Computed values

YGaTe3 (Cmc21) / r2SCAN+rVV10 / formation energy: -0.99 eV atom⁻¹
WOsB4 (P-6m2) / r2SCAN meta-GGA / formation energy: -0.30 eV atom⁻¹
CaCrP2O7 (P-1) / HSE06 hybrid DFT / formation energy: -2.59 eV atom⁻¹
Cu6MgO8 (Fm-3m) / r2SCAN meta-GGA / formation energy: -1.00 eV atom⁻¹
LiSbTeO6 (R3) / r2SCAN meta-GGA / formation energy: -1.43 eV atom⁻¹
Na2S (Pnma) / r2SCAN+rVV10 / formation energy: -1.24 eV atom⁻¹; vs experiment: Na2S (cubic, Fm-3m): formation enthalpy -366.1 kJ/mol (298 K)
Tb3Te4 (Pbam) / r2SCAN meta-GGA / formation energy: -1.67 eV atom⁻¹
Ti2Cu3 (P4/nmm) / GGA-PBEsol / formation energy: -0.13 eV atom⁻¹; vs experiment: formation enthalpy -46.8 kJ/mol (calorimetry)
GaAl2N3 (Cm) / r2SCAN meta-GGA / formation energy: -1.30 eV atom⁻¹
ordered Mg0.5Zn0.5Te (P-4m2) / r2SCAN+rVV10 / formation energy: -0.76 eV atom⁻¹
V5GaC2 (Amm2), no spin / r2SCAN meta-GGA / formation energy: -0.48 eV atom⁻¹
CaZn2N2 (P-3m1) / r2SCAN meta-GGA / formation energy: -0.53 eV atom⁻¹
Ca3BN3 (P4/mmm) / r2SCAN+rVV10 / formation energy: -1.32 eV atom⁻¹
RbLiS (P4/nmm) / r2SCAN meta-GGA / formation energy: -1.39 eV atom⁻¹
NaCuZn2F7 (C2/c) / r2SCAN+U+rVV10 / formation energy: -2.45 eV atom⁻¹
Na3SbO4 (trisodium antimonate) (P2/c) / r2SCAN meta-GGA / formation energy: -1.83 eV atom⁻¹; vs experiment: Na3SbO4 (phase not stated): formation enthalpy -346.4 kcal/mol
NdTh (R-3m) / r2SCAN meta-GGA / formation energy: 0.05 eV atom⁻¹
Cd8Te7S (F-43m) / r2SCAN+rVV10 / formation energy: -0.53 eV atom⁻¹
Y(NO3)3 (P21/c) / r2SCAN meta-GGA / formation energy: -1.03 eV atom⁻¹
TiV2C3 (Immm) / r2SCAN meta-GGA / formation energy: -0.68 eV atom⁻¹
ScGaO3 (C2/m) / PBE0 / formation energy: -2.87 eV atom⁻¹
In2TeS2 (Cc) / r2SCAN+rVV10 / formation energy: -0.59 eV atom⁻¹
MgTi2Ir3 (P4/mmm) / r2SCAN meta-GGA / formation energy: -0.86 eV atom⁻¹
Sc2(SeO3)(SeO4)(TeO3) (P21/c) / r2SCAN+rVV10 / formation energy: -1.94 eV atom⁻¹
CaB2C2 (I4/mcm) / r2SCAN+rVV10 / formation energy: -0.44 eV atom⁻¹
Ta2Si (ditantalum silicide) (I4/mcm), no spin / r2SCAN meta-GGA / formation energy: -0.61 eV atom⁻¹; vs experiment: Ta2Si (tetragonal, I4/mcm): formation enthalpy -126.4 kJ/mol
Nb3GaSi (Cmmm) / r2SCAN meta-GGA / formation energy: -0.61 eV atom⁻¹
Ba5Pt2O9 (P321) / HSE06 hybrid DFT / formation energy: -2.00 eV atom⁻¹
LiMoO(PO4) (P-1) / r2SCAN+U / formation energy: -2.39 eV atom⁻¹
Ba3CrO6 (R-3) / r2SCAN meta-GGA / formation energy: -2.40 eV atom⁻¹
cubic double perovskite Sr2CrSbO6 / r2SCAN+U / formation energy: -2.61 eV atom⁻¹
HfMn2Ga5 (I4/mmm), no spin / r2SCAN meta-GGA / formation energy: -0.02 eV atom⁻¹